Simulation summary

formula	symmetry	case	method	remark	result	measured
PbY6Ge2S14	P3	-	r²SCAN	-	magnetization M 0.0 Bohr magnetons per atom	-
tetragonal perovskite TiSnO3	P4mm	-	r2SCAN+U	-	volume per atom 13 Å³/atom	-
Ca<sub>6</sub>GeO<sub>8</sub> (3 1 1)	Fm-3m	-	r²SCAN	-	surface energy per unit area 1.3 J m-2	-
UNa<sub>8</sub>O<sub>6</sub> (10-17)	R-3	-	r²SCAN	-	surface energy per unit area 0.3 J m-2	-
PtCuO<sub>2</sub>	Pmna	-	HSE06	-	theoretical VBM–CBM gap 2.5 eV	-
Al<sub>3</sub>Y<sub>6</sub>LiSe<sub>14</sub>	P3	-	HSE06	-	theoretical VBM–CBM gap 2.7 eV	-
CdZn2I5	C2/m	-	r2SCAN+rVV10	-	magnetization M 0.0 Bohr magnetons per atom	-
SnAl<sub>2</sub>InAu<sub>2</sub>	P-4m2	-	the RPA on formation and cohesion (on r2SCAN's orbitals)	-	cohesive energy E<sub>coh</sub> from ACFDT-RPA 3.43 eV per atom	-
PtGeAs	P2<sub>1</sub>3	-	r²SCAN	-	volume per atom 18 Å³/atom	-
Sn<sub>2</sub>OsCoNb<sub>2</sub> (1 0 1)	I-42d	non-spin-polarized	PBEsol	-	work function φ 4.3 eV	-
LaBa<sub>4</sub>AsS<sub>4</sub>	I4/m	-	r2SCAN+rVV10	-	volume per atom 32 Å³/atom	-
Pd5Zn21	Fmm2	-	r²SCAN	-	formation energy from the elements -0.3 eV per atom	-
Ba<sub>2</sub>Si<sub>3</sub>O<sub>8</sub>	P2<sub>1</sub>/c	-	an estimate of Ce³⁺'s light (r2SCAN+U ΔSCF and a learned potential's force constants)	-	estimated Ce³⁺ Stokes shift 0.19 eV; estimated PL linewidth of each Ce(III) doublet component at T = 300 K 176 meV	-
Al<sub>7</sub>Ga<sub>3</sub>Co<sub>2</sub>Zr<sub>2</sub>	Pma2	-	r²SCAN	-	volume per atom 16 Å³/atom	-
CrCa<sub>3</sub>N<sub>3</sub>	Cmcm	-	r²SCAN	-	calculated density 3.30 g/cm3; ΔE vs. competing phases -53 meV/atom; cohesion energy 4.53 eV per atom	-
Cu<sub>2</sub>BaGeSe<sub>4</sub>	P3<sub>1</sub>21	-	HSE06	-	theoretical VBM–CBM gap 1.6 eV	band gap = 1.88 eV (powder)
Zr<sub>19</sub>N<sub>20</sub>	R3m	-	r²SCAN	-	G 166 GPa; Young's modulus E 407 GPa	-
ZrBeF<sub>6</sub>	Pnma	-	PBEsol	-	magnetization M 0.0 Bohr magnetons per atom	-
Al<sub>4</sub>La<sub>4</sub>BaLi<sub>10</sub>SiO<sub>20</sub>	Cm	-	an estimate of Ce³⁺'s light (PBEsol ΔSCF and a learned potential's force constants)	-	estimated Ce³⁺ Stokes shift 0.25 eV; estimated PL linewidth of each Ce(III) doublet component at T = 300 K 207 meV	-
Pt<sub>2</sub>Ta<sub>8</sub>C<sub>7</sub> (0001)	P-3m1	-	RPBE	on (0001), O next to Pt, H to Pt and Ta	RPBE dissociative adsorption energy of H<sub>2</sub>O (adjacent fragments) 0.76 eV	-
NaScC<sub>2</sub>O<sub>6</sub> (0001)	R-3	-	r²SCAN	may be polar	surface energy per unit area 1.2 J m-2	-
BiRhS	P213	-	r²SCAN	-	calculated density 9.65 g/cm3; ΔE vs. competing phases -67 meV/atom; cohesion energy 4.03 eV per atom	density = 9.88 g/cm³ (pyrite-type derivative, 298 K, X-ray density)
HgIn2Se4	I-4	-	r2SCAN+rVV10	-	calculated density 6.20 g/cm3; ΔE vs. competing phases -22 meV/atom; cohesion energy 2.98 eV per atom	density = 6.3 g/cm³ (defect chalcopyrite)
Gd6WO12	R-3	-	HSE06	-	theoretical VBM–CBM gap 4.4 eV	-